DFT results

TiNbSi4 (Amm2) by r2SCAN+rVV10 -> density of states within about 0.2 eV of the Fermi energy 0.373 states/eV per atom
barium aluminum tantalate (#225) by r2SCAN -> Hill shear modulus 104.9 GPa, polycrystalline Young's modulus (Hill) 263.1 GPa, Poisson's ratio (Voigt–Reuss–Hill average) 0.254, isotropic aggregate VP 6.477 km/s, polycrystalline shear wave velocity 3.721 km/s
hafnium germanate (#65), biaxial ε∥ = +1%, (001) plane by PBE -> me* 0.35 m_0
ordered Si₁.₅Ge₀.₅C (#156), at 10 GPa by PBEsol -> average volume per atom 12.2 A^3/atom
CoAgAl₂ (#123), moments aligned ferromagnetically by PBE -> density of states within about 0.4 eV of the Fermi energy 0.362 states/eV per atom, spin polarization near the Fermi level 5.22 %, maximum site-projected spin moment 0.543 μ_B
cubic hafnium(IV) oxide by PET-MAD-S 1.6 (machine-learned potential) -> lowest optical-branch frequency at the BZ center (negative for an imaginary mode) 227.8 1/cm
CSi₉ (#160) by GFN1-xTB (tight binding) -> average volume per atom 19.8 A^3/atom
FeVO4 (Immm) by PBE -> magnetic moment 0.01 μB per atom
TiPdSi2 (Pmn21), +2% uniaxial strain along [100] by PET-MAD-S 1.6 (machine-learned potential) -> average volume per atom 14.3 A^3/atom
Mg₂CdZnS₄ (#6) by PBE -> average volume per atom 23.1 A^3/atom
AgVO2F2 (P21/m) by PBE+U -> formation energy -2.11 eV/atom
HfSSe, atomically thin sheet, ε_biax = -1% in plane by PBEsol -> valence band maximum below the vacuum level 5.58 eV
Cd₃HgZn₂S₆ (#8) by SCAN (remark: doubtful: it includes the strain energy of another functional's geometry) -> formation energy -0.71 eV/atom
Sn₂GeSeTe₂ (#164) by PET-MAD-S 1.6 (machine-learned potential) -> Hill shear modulus 26.00 GPa, polycrystalline Young's modulus (Hill) 64.93 GPa, elastic stiffness c11 77.63 GPa, elastic stiffness c12 19.90 GPa, elastic stiffness c13 32.38 GPa, elastic stiffness c33 62.84 GPa
sodium acid fluoride (#166) by r2SCAN -> average volume per atom 11.7 A^3/atom [experiment: volume 11.98 Å³/atom (diffraction)]
Ge2SbAuTe5 (P3m1) by LDA -> average volume per atom 25.8 A^3/atom
TiWMoNi (#216) by MACE-MPA-0 (machine-learned potential) -> average volume per atom 14.6 A^3/atom
MnCoPt₃Ni₃ (#99) by r2SCAN -> density of states within about 0.2 eV of the Fermi energy 0.602 states/eV per atom, spin polarization near the Fermi level -41.63 %, maximum site-projected spin moment 3.785 μ_B
Co7Ge2Si2 (P3m1), +1% biaxial strain in the (10-10) plane by LDA -> lattice constant c 9.734 angstrom, density 8.267 g/cc, average distance from each atom to its closest neighbor 2.261 angstrom, d_min(Si–first shell) 2.207 angstrom, longest Si bond length in the first coordination shell 2.592 angstrom, εzz (z normal to the (101̄0) plane) -0.929 %
MgCdSn₂O₆ (#146), at 9 GPa by PBE -> average volume per atom 11.8 A^3/atom
ZrMoN2 (P-6m2), at 7.5 GPa by PBEsol -> average volume per atom 10.5 A^3/atom
PdNi₃Ge₄ (#6) by PBE -> unit cell dimension a 5.505 angstrom, unit-cell edge length b 3.519 angstrom, lattice constant c 5.980 angstrom, density 8.213 g/cc, average distance from each atom to its closest neighbor 2.395 angstrom, angle between the a and c axes of the conventional cell 90.24 °
aluminium antimonide (#63) by PBE (remark: doubtful: it includes the strain energy of another functional's geometry) -> E − EZB 198.7 meV/atom
rutile (titanium(IV) oxide), at 3 GPa by LDA -> average volume per atom 9.9 A^3/atom [experiment: TiO2 (P42/mnm) at ambient pressure: volume 10.41 Å³/atom (diffraction)]